Calculated properties

[r2SCAN+SOC] Cu3CoS4 (I-42m, No. 121): orbital moments (spins along c, S) = -0.002 μB, orbital moments (spins along a, S) = -0.003 μB
[HSE06 hybrid DFT] Cu2TiTe3 (C2/m, No. 12), H interstitial: transition level above valence band (+1/0) = 0.01 eV, transition level below conduction band (+1/0) = 0.39 eV, transition level above valence band (0/-1) = 0.01 eV, transition level below conduction band (0/-1) = 0.38 eV
[r2SCAN meta-GGA] La4Mg3Al (P4/mmm, No. 123): nearest neighbours (La–Al) = 3.30 Å, nearest neighbours (La–Mg) = 3.42 Å
[r2SCAN+rVV10 shifted to the HSE06 gap] Zn2OsCl8 (P-1, No. 2): calculated onset above band gap = 0.02 eV, onset of direct absorption at 10 per μm = 1.74 eV, direct absorption at 589 nm = 0.31 per μm, efficiency of an ideal solar cell 0.5 μm thick by direct absorption = 22.7 %
[r2SCAN0] D022 VAl3: energy of formation = -0.42 eV/atom; vs experiment: formation enthalpy -0.288 eV per atom (at 298 K, by calorimetry)
[r2SCAN with HSE06 band edges] orthorhombic Ba2SiO4, Ni dopant on a Si site: transition level above valence band (+2/+1) = 0.36 eV
[r2SCAN meta-GGA] amorphous Al2O3, Cr on Al's site, mean over sites, Fermi level at the valence band's top, against bcc Cr and fcc Al (remark: the same calculation in HSE06 failed its lab check; a learned potential made the glass): formation energy (charge +3) = 3.09 eV, formation energy (charge +2) = 2.17 eV, formation energy (charge +1) = 1.93 eV, formation energy (charge 0) = 2.84 eV, formation energy (charge -1) = 6.38 eV
[r2SCAN meta-GGA] Sc3MoC4 (Immm, No. 71): Neel temperature = 63 K, Curie Weiss temperature = -22 K
[GW (G0W0@r2SCAN)] Cu2ZnGeSe4 (I-4, No. 82): calculated band gap = 0.91 eV; vs experiment: band gap 1.38 eV (powder, diffuse reflectance)
[r2SCAN meta-GGA] Mg2IrAg (P4/mmm, No. 123): field gradient Vzz (Ir) = 15.8 ×10²¹ V/m², field gradient's asymmetry (Ir) = 0.00
[r2SCAN meta-GGA] Au (R-3m, No. 166): colour CIELAB (b*) = 9
[HSE06 hybrid DFT] CaB4S7 (Pmn2_1, No. 31), native B interstitial (remark: further charges may be stable): transition level above valence band (-1/-3) = 3.10 eV, transition level below conduction band (-1/-3) = 0.68 eV